SCAN gives GeSe (germanium selenide) [R-3m] (remark: doubtful: the gap is so narrow that the bands may be crossed or inverted) a computed smallest direct gap of 0.256 eV. In experiments on GeSe (Pnma), the smallest direct gap is 1.15 eV (single crystal, room-temperature absorption).

DFT (LDA) predicts that MoGeC2 [P3m1] (on the lattice of MoSiC2) has a density of states within about 0.2 eV of the Fermi level of 0.376 states/eV per atom.

DFT-HSE06 predicts that RbNaTeCl6 [P312] (on the lattice of RbNaTeBr6) has a computed smallest direct gap of 3.955 eV.

MS1 predicts that Be2Mg2SeTe3 [R3m] has a computed smallest direct gap of 2.832 eV.

DFT-HSE06 predicts that VZn5 [Cmmm] has an elastic Debye temperature of 380.0 K.

HSE03 gives In2NAs [R3m] (on the lattice of In2NP) a computed band gap of 0.00 eV.

DFT-r2SCAN predicts that InAl3N3As [R3m] (+0.75% biaxial strain in the (0001) plane) (remark: doubtful: the k-mesh, or the interpolation on it, may be too coarse; without LO-TO splitting) has a top optical phonon of 726 cm⁻¹.

DFT-HSE06 gives h-boron nitride a computed smallest direct gap of 5.988 eV. Measurements on BN (hexagonal (layered), P63/mmc) find a smallest direct gap of 6.42 eV (film, 300 K, photocurrent excitation spectroscopy).